When tetragonal HfNb₂C₃ [I4/mmm] is calculated with DFT-r2SCAN, the crystal density is 9.53 g/cm3, the E_compound − E_competing phases is 20 meV per atom and the D(E_F) is 0.31 per eV per atom.

When monoclinic MgGa₂S₄ (magnesium thiogallate) [C2/c] is calculated with DFT-r2SCAN, the E_form is -1.08 eV atom⁻¹.

When orthorhombic K₂Zn₃Se₄ [Ibam] is calculated with r²SCAN with independent particles and HSE06's gap, where absorption reaches 1 per μm (remark: by direct transitions alone, 0.11 eV above the indirect gap), the absorption onset (α = 1 μm⁻¹) is 3.04 eV.

When trigonal KAlTiO₄ [P31c] is calculated with DFT-r2SCAN, the crystal density is 2.58 g/cm3, the E_compound − E_competing phases is 16 meV per atom and the crystal binding energy relative to isolated atoms is 5.98 eV atom⁻¹.

We ran r²SCAN+rVV10 on SmInS3 [Pmc21] and found that its wavenumber of the softest optical phonon is 72 1/cm and its wavenumber of the highest vibrational mode at the Brillouin zone center with TO–LO splitting is 358 1/cm.

When orthorhombic Mg₂Ni₂Sn [Immm] is calculated with r²SCAN+rVV10, from the Fermi surface, the average unscreened plasma frequency is 5.12 eV.

When Y2Zr2N3 [R-3m] (spin-orbit: if heavy) is calculated with DFT-r2SCAN, the logarithmic average phonon frequency ω_log in r2SCAN, including any spin-orbit correction is 26.4 meV, the r2SCAN London penetration depth λ_L in the clean limit, including any SOC correction is 65 nm, the coherence length ξ of the defect-free superconductor from r2SCAN, with any correction for spin-orbit interaction is 65 nm, the relative spread of the superconducting gap over the Fermi surface (r2SCAN, with any SOC correction) is 41 % and the λ⟨ω²⟩ (r2SCAN, with any SOC correction) is 766 meV².

When tetragonal Pd₈Se [I4/mmm] is calculated with DFT-r2SCAN, the mean interband contribution to Im ε between 800 and 2500 nm is 80.3, the average C_abs/V of a small sphere in water (λ = 700–1350 nm) is 2.3 μm² per μm³ and the average C_abs/V of a small sphere in water (λ = 400–700 nm) is 16.3 μm² per μm³.

When orthorhombic TaV₂C [Cmcm] is calculated with DFT-r2SCAN, the ω_log (r2SCAN) is 24.4 meV and the electron–phonon coupling constant times mean square phonon energy in r2SCAN is 402 meV².

When K2LiVO4 [C2/m] is calculated with DFT-r2SCAN, the bulk modulus is 41 GPa.

When tetragonal ScCuIn₂ [I4/mmm] is calculated with r²SCAN+rVV10, the E_form is -0.39 eV atom⁻¹.

We ran r²SCANh on La4Sb2O9 [P1] (remark: without LO-TO splitting) and found that its highest optical phonon frequency at Γ is 697 1/cm.

We ran DFT-HSE06 on Al2SbP [I-42d] and found that its net spin moment is 0.00 Bohr magnetons per atom.

We ran r²SCAN+rVV10 on Cd2ZnTe3 [Cc] and found that its κ_L along a at 300 K (BTE, r2SCAN) is 4.29 W m⁻¹ K⁻¹, its κ_lat,b (300 K, BTE, r2SCAN) is 3.78 W m⁻¹ K⁻¹, its c-axis κ_lat at 300 K from first-principles Boltzmann transport (r²SCAN) is 3.82 W m⁻¹ K⁻¹, its κ-weighted median phonon MFP (r2SCAN, BTE, 300 K) is 147.9 nm, its isotope-pure κ_ph at T = 300 K, averaged over directions (BTE, r2SCAN) is 4.00 W m⁻¹ K⁻¹ and its τ_4ph⁻¹/τ_tot⁻¹ for heat-carrying modes (r2SCAN-BTE, T = 300 K) is 23.2 %.

When monoclinic Ca₃Ga₂N₄ [C2/c] is calculated with HSE06 with spin-orbit coupling where it matters, averaged at 300 K, over all directions, the ⟨m_h*⟩ (HSE06) is 0.75 mₑ.

We ran DFT-HSE06 on orthorhombic HgZn₃S₄ [Pmn2₁] and found that its calculated energy band gap is 2.39 eV.

When orthorhombic MnFeCo₆ [Amm2] is calculated with r²SCAN, from the optical spectrum, the Drude plasma energy ħω_p is 6.65 eV.

We ran DFT-HSE06 on orthorhombic K₂MnSe₂ [Ibam] (temperature: 300) and found that its fraction of the scattering of heat-carrying phonons arising from four-phonon (4ph) processes in an HSE06 Boltzmann transport calculation at 300 K is 14.6 % and its HSE06 BTE mean free path Λ_50 at 50% thermal conductivity accumulation at 300 K is 12.1 nm.

We ran DFT-HSE06 on trigonal Mo₂TeS₃ [P3m1] and found that its calculated E_g^dir is 1.26 eV.

When Fe2SiO4 (Fd-3m) is measured, the volume is 9.98 Å³/atom (293 K, diffraction). When γ-iron orthosilicate [Fd3̄m] is calculated with r²SCAN+U, at 300 K with vibrations, the finite-temperature volume V at 300 K (r²SCAN+U, vibrations included) is 10.13 Å3/atom.

When Mg2Ge2As3P [C2] (start: r²SCAN) is calculated with G₀W₀@r²SCAN, the lowest direct r2SCAN+G0W0 bandgap is 2.06 eV and the E_g,dir − E_g (G0W0 on r2SCAN) is 0.00 eV.

When a (201)-oriented surface of orthorhombic Ca₂La₂O₅ [Cmce] is calculated with DFT-r2SCAN, the surface energy is 1.01 J m-2.

We ran DFT-r2SCAN on monoclinic TaNbO₂N₂ [C2/m] and found that its electronic contribution to the dielectric constant from r2SCAN is 7.26.

We ran DFT-r2SCAN on TaO [Pm-3m] and found that its rms electron velocity at the Fermi level is 7.12 10⁵ m/s, its plasma frequency for light polarized along a is 5.32 eV, its ħω_p,b is 5.32 eV and its ω_p,c is 5.32 eV.

When KDyO2 [R-3m] is calculated with DFT-r2SCAN, the E_form is -3.04 eV atom⁻¹.

We ran DFT-r2SCAN on MoNiB2 [Pnma] and found that its hyperbolic window width ΔE is 0.00 eV, its chroma C* is 5, its L* colour parameter is 77.5, its a* value is 5, its CIELAB b* is 1 and its lowest plasma energy ħω_p over all polarisations is 2.28 eV.

We ran DFT-r2SCAN on orthorhombic Ti₅H [Cmmm] and found that its net spin moment is 0.00 Bohr magnetons per atom.

When trigonal Tl₂SrSe₂ [P3̄m1] is calculated with DFT-r2SCAN, the crystal density is 6.53 g/cm3 and the crystal binding energy relative to isolated atoms is 3.41 eV atom⁻¹.

We ran r²SCAN's bands fitted to HSE06's (with spin-orbit coupling) on wurtz-stannite Cu₂CdSiSe₄ and found that its E_g of the adopted band structure in HSE06 with spin-orbit interaction is 1.53 eV.

We ran vdW-DF-cx on HfTaSe [P4/nmm] and found that its net spin moment is 0.00 Bohr magnetons per atom.

When SrLaCuS3 [Pnma] is calculated with DFT-HSE06, the net spin moment is 0.00 Bohr magnetons per atom.

When monoclinic YCrO₄F [C2/m] is calculated with DFT-r2SCAN, the E_form is -2.87 eV atom⁻¹.